Calculated properties

PBEsol predicts that α-PbO2 (uniaxial strain ε = -2.4% along [100]) has a volume per atom of 14 A^3/atom. As measured, unstrained PbO2 (Pbcn) has a volume of 13.49 Å³/atom (diffraction).
PBEsol predicts that Y2PtZn [#123] has a volume per atom of 21 A^3/atom.
PBEsol gives MoAl8 [#139] a volume per atom of 16 A^3/atom.
PBEsol gives ordered RbTa0.75Nb0.25O3 [#229] a volume per atom of 13 A^3/atom.
HSE06 gives LaScO2Se [#63] (uniaxial strain ε = +3.6% along [100]) a volume per atom of 18 A^3/atom.
r2SCAN+D3(BJ) predicts that C6H22Br4N2Sn [P-1] (at 4 GPa) has a volume per atom of 9 A^3/atom.
SevenNet-0 (machine-learned potential) gives Ni2Pd2Cu [#63] a volume per atom of 13 A^3/atom.
PET-OMat-S (machine-learned potential) predicts that VPt4Ge3 [#139] has a volume per atom of 16 A^3/atom.
r2SCAN gives InPbSb [P63mc] (+3% biaxial strain in the (0001) plane) a volume per atom of 33 A^3/atom.
PBEsol gives Cu3SbSe4 [#42] a volume per atom of 22 A^3/atom. When Cu3SbSe4 (I-42m) is measured, the volume is 22.59 Å³/atom (diffraction).
r2SCAN+D3(BJ) predicts that NbSnPtSe6 [#146] (pressure: 1 GPa) has a volume per atom of 24 A^3/atom.
SevenNet-l3i5 (machine-learned potential) predicts that LaLuAl2O6 [#123] has a volume per atom of 11 A^3/atom.